First-principles data

formula	symmetry	case	method	remark	result	measured
cubic CsO12RbW4	F-43m	-	GGA-PBE	-	mean atomic volume 15.8 Å^3/atom	-
Ni2GeSi	P21	(100) surface, 13.6 Å film	LDA	-	surface energy 0.79 J/m²	-
SnGe2Si5	Cm	-	AM05	-	theoretical band gap 0.32 eV	-
rhombohedral Be4CdS3Se2(11-20) surface	R3m	5.4 Å slab	GGA-PBEsol	-	CBM depth below vacuum 3.90 eV	-
monoclinic AgP2(100) surface	P2_1/c	11.3 Å slab	HSE06+D3(BJ)	-	theoretical band gap 1.76 eV	-
monoclinic Al3Cu5	C2/m	Zn substitutional on Cu (Zn_Cu) (next to 2 Al and 10 Cu), on 1 of 15 sublattice sites	GGA-PBEsol	-	near-Fermi-level density of states (DOS, window half-width ≈ 0.4 eV) 0.290 states/eV per atom	-
Nb2WVO8	Cmm2	-	r²SCAN	not the ground state	net spin moment 0.24 μB per atom	-
trigonal GdLaO3(11-20) surface	P3m1	3.8 Å slab	GGA-PBEsol	-	CBM depth below vacuum 1.59 eV	-
CsCl-type CoSi	Pm-3m	Ir substitutional on Co (Ir_Co), on 1 of 16 sublattice sites	rSCAN	doubtful: it includes the strain energy of another functional's geometry	substitution energy E_sub 0.39 eV	-
trigonal CdSe3Zn2	P3m1	neutral vacant Cd site (Va_Cd), supercell size: 24 atoms	GGA-PBEsol	doubtful: the moment doesn't fit the electron count, so bands are partly filled on this k-mesh	total spin magnetic moment of the cell 0.778 Bohr magnetons; maximum local spin moment 0.172 Bohr magnetons	-
rhombohedral SSeZr	R3m	-	r2SCAN+rVV10	doubtful: it includes the strain energy of another functional's geometry	E_f -1.53 eV per atom	-
Sb2STe2	R3m	Br substituting for Te (6-fold site), 1 in 14	PET-OMat-S+D3(BJ) (machine-learned potential)	-	substitution energy E_sub -0.96 eV	-
tetragonal HfO2(100) surface	-	3.6 Å slab	vdW-DF-cx	-	valence band maximum below the vacuum level 6.02 eV	-
Zn2SeTe	P3m1	(11-20) surface, 4.2 Å film	GGA-PBE	-	mean distance to the closest neighbouring atom 2.453 Å; film thickness (nucleus to nucleus) 2.775 Å; separation of the closest pair of atoms 2.402 Å	-
Al2PAs	P-4m2	N substituting for P, 1 in 8	SevenNet-0 (machine-learned potential)	-	substitution energy E_sub 0.23 eV	-
triclinic Hf4S12SnTi	P-1	ultrathin sheet, layer count 1	rev-vdW-DF2	-	E_f -1.37 eV per atom	-
trigonal C2NNb3Ta3	P3	S substitutional on C (S_C) (site 2 of 2), x_S = 16.7%	GGA-PBEsol	-	a-axis length 5.390 Å; unit cell dimension c 4.960 Å; mean dopant-site bond length (CN = 6) 2.326 Å; ΔV/V (per-atom volumes) 2.849 %	-
trigonal AlGaInSb3(11-20) surface	P3m1	8.9 Å slab	GGA-PBEsol	-	mean distance to the closest neighbouring atom 2.680 Å; film thickness (nucleus to nucleus) 7.649 Å; separation of the closest pair of atoms 2.630 Å	-
AgCuIn4	-	(100) film, about 10 Å thick, with Al for the outermost In	GGA-PBEsol	-	theoretical band gap 0.00 eV	-
triclinic Al3Ga2InN6	P1	Mn substitutional on Al (Mn_Al) (site 2 of 3), on 1 of 9 sublattice sites	r2SCAN+rVV10	-	total spin magnetic moment of the cell 4 Bohr magnetons; maximum local spin moment 3.164 Bohr magnetons	-
monoclinic NbSe4V(001) surface	P2_1/c	11.5 Å slab	r²SCAN	doubtful	E_vac − E_F 5.18 eV	-
monoclinic Si4TaW	C2/m	neutral Si antisite on the W site (Si_W), supercell size: 36 atoms	r²SCAN	-	average outward displacement of the defect's nearest neighbors 0.066 Å; largest host-atom relaxation distance 0.085 Å	-
orthorhombic O4TiW(010) surface	Cmmm	3.4 Å slab	GGA-PBEsol	-	near-Fermi-level density of states (DOS, window half-width ≈ 0.2 eV) 0.741 states/eV per atom	-
tetragonal O2PbZn	P4mm	ultrathin sheet, thickness of 2 layers	LDA	doubtful	valence band maximum below the vacuum level 4.42 eV	-
hexagonal MoN	P6_3/mmc	neutral vacant N site (Va_N), supercell size: 32 atoms	PBE+rVV10L	-	near-Fermi-level density of states (DOS, window half-width ≈ 0.4 eV) 0.409 states/eV per atom	-
ZrSiC2	P3m1	(11-20) surface, 6.6 Å film	GGA-PBEsol	-	valence band maximum below the vacuum level 3.93 eV	-
monoclinic Mo2S5Se3TaW	Pm	-	GFN1-xTB (tight binding)	-	bulk elastic modulus 54 GPa	-
orthorhombic MoNbSi6W	Fmm2	neutral B interstitial (B_i), supercell size: 27 atoms	GGA-PBE	-	near-Fermi-level density of states (DOS, window half-width ≈ 0.4 eV) 0.187 states/eV per atom	-
SnSiTe	P4/nmm	Se substituting for Te, 1 in 8	r2SCAN+rVV10+SOC	-	near-Fermi-level density of states (DOS, window half-width ≈ 0.4 eV) 0.367 states/eV per atom	-
orthorhombic KNaSe	Pnma	-	GGA-PBE	-	mean atomic volume 28.9 Å^3/atom	volume 28.00 Å³/atom (diffraction)
trigonal AuInTe2	P3m1	Zr substitutional on In (Zr_In), on 1 of 9 sublattice sites	GGA-PBEsol	-	near-Fermi-level density of states (DOS, window half-width ≈ 0.4 eV) 0.288 states/eV per atom	-
CdI2-type HfS2	-	ultrathin sheet, thickness of 4 layers	optB88-vdW	-	CBM depth below vacuum 5.45 eV	-